Within rev-vdW-DF2, tin(IV) bromide (SnBr₄) [P2₁/c, #14] is found to have a V/N of 35.9 A^3/atom. Measurements on it find a volume of 38.96 Å³/atom (diffraction).
NbFe₆Sn₆ [P6/mmm, #191] was studied in PBEsol, where its volumetric mass density equals 9.060 g cm⁻³, its mean nearest-neighbour (NN) spacing equals 2.667 angstrom, its length of lattice vector a equals 5.251 angstrom, its c-axis lattice parameter equals 8.751 angstrom and its mean first-shell distance at the Sn site equals 2.706 angstrom.
Within PBE, wurtzite CdS [P63mc] (+3% biaxial strain in the (0001) plane, other dimensions held) is found to have an energy difference ΔE with respect to the unstrained lattice of 17.09 meV per atom and a mean in-plane normal stress in the tension-positive convention of 3.256 GPa.
CuPt-ordered In₀.₅Ga₀.₅P (biaxially strained by +1.5% in the (0001) plane) was studied in HSE06@PBE, where its computed bandgap energy equals 1.31 eV. In experiments on unstrained In0.5Ga0.5P (CuPt-ordered, R3m), the band gap is 1.85 eV (298 K, ordered alloy, smallest gap observed).
Cu₆PdSn [P4/mmm, #123] was studied in SevenNet-l3i5 (machine-learned potential), where its isotropic shear modulus μ (Hill approximation) equals 35.22 GPa, its aggregate Young's modulus Y (VRH) equals 97.19 GPa, its elastic tensor component C11 equals 179.3 GPa, its elastic tensor component C12 equals 108.1 GPa, its elastic tensor component C13 equals 122.2 GPa and its elastic tensor component C33 equals 148.8 GPa.
Within LDA, YScN₂ [P4/mmm, #123] is found to have a formation energy from the elements of -2.11 eV per atom.
CdPbSSe [R3m, #160] was studied in PET-MAD-S 1.6 (machine-learned potential), where its elastic tensor component C44 equals 27.24 GPa, its Poisson's ratio (Hill) equals 0.331, its speed of sound (longitudinal, polycrystalline) equals 3.571 km/s, its aggregate shear-wave velocity VS equals 1.795 km/s and its Debye temperature ΘD from the average sound velocity equals 206.0 K.
Within PBE, YAl₅N₆ [P3m1, #156] (biaxially strained by +3% in the (11-20) plane) is found to have a length of lattice vector a of 3.282 angstrom, a c-axis lattice parameter of 16.21 angstrom, a volumetric mass density of 3.461 g cm⁻³, a mean nearest-neighbour (NN) spacing of 1.968 angstrom, a minimum first-shell coordination distance d_min of Y of 2.141 angstrom and a maximum first-shell bond length around yttrium of 2.418 angstrom.
Mn₃RhN [Pm-3m, #221] was studied in PBEsol (remark: doubtful), where its near-Fermi-level density of states (DOS, window half-width ≈ 0.2 eV) equals 1.293 states/eV per atom, its free-carrier plasma energy averaged over all directions equals 5.116 eV and its (ρλ)_avg over directions equals 5.839 10⁻¹⁶ Ω m².
CoPdSi [F-43m, #216] was studied in WC, where its computed bandgap energy equals 0.00 eV.
ordered Ta₀.₅Nb₀.₅N [P-3m1, #164] was studied in MACE-MPA-0 (machine-learned potential), where its isotropic shear modulus μ (Hill approximation) equals 177.0 GPa, its aggregate Young's modulus Y (VRH) equals 453.0 GPa, its elastic tensor component C11 equals 635.4 GPa, its elastic tensor component C12 equals 241.0 GPa, its elastic tensor component C13 equals 207.8 GPa and its elastic tensor component C33 equals 518.4 GPa.
SrBaRu2O6 [P4/mmm] (-1% biaxial strain in the (001) plane) was studied in PBEsol, where its length of lattice vector a equals 3.907 angstrom, its c-axis lattice parameter equals 7.944 angstrom, its volumetric mass density equals 7.162 g cm⁻³, its mean nearest-neighbour (NN) spacing equals 2.120 angstrom, its minimum first-shell coordination distance d_min of Sr equals 2.739 angstrom and its maximum first-shell bond length around strontium equals 2.763 angstrom.
tungsten trisulfide (WS₃) [P4/nmm, #129] was studied in PBE+D3(BJ), where its length of lattice vector a equals 6.309 angstrom, its c-axis lattice parameter equals 5.701 angstrom, its volumetric mass density equals 4.098 g cm⁻³, its mean nearest-neighbour (NN) spacing equals 2.217 angstrom and its shortest W nearest-neighbor distance equals 2.124 angstrom.
Within PET-OMAD-S (machine-learned potential), InAuS₃ [C2/c, #15] (remark: without LO-TO splitting) is found to have a highest phonon wavenumber at q = 0 (without LO–TO splitting) of 339 cm⁻¹.
Within PET-OMAD-S+D3(BJ) (machine-learned potential), BiSbSe₃ [R3m, #160] is found to have an elastic tensor component C44 of 42.75 GPa.
D03 Fe₃Ga was studied in vdW-DF-C09, where its total magnetic moment per atom equals 1.48 μB per atom.
Within PBE, GeSi3O8 [P3] (-2% biaxial strain in the (11-20) plane) is found to have a direction-averaged hole mass mh (harmonic mean) of 1.905 mₑ.
wurtzite aluminum nitride (biaxially strained by +1% in the (10-10) plane) was studied in PBEsol, where its average electron effective mass equals 0.29 mₑ.
Within PBE, BaCu3Ru4O12 [Im-3] is found to have a total magnetic moment per atom of 0.17 μB per atom.
Within AM05, MnZnSe₂ [P3m1, #156] (biaxially strained by -2.4% in the (11-20) plane) is found to have a V/N of 23.8 A^3/atom.
Within PBEsol, Ag3AsSe3 [R3c] is found to have a direction-averaged hole mass mh (harmonic mean) of 0.344 mₑ.
Within r2SCAN, olivine-type LiCdPO₄ is found to have a computed bandgap energy of 4.04 eV.
PtSSe [P-3m1, #164] (P-3m1 chemical order, 25% hetero-pairs) was studied in r²SCAN+D3(BJ), where its computed bandgap energy equals 0.00 eV.
Within PBE+D3(BJ), WTiS2Te2 [P-6m2] is found to have a formation energy from the elements of -0.66 eV per atom.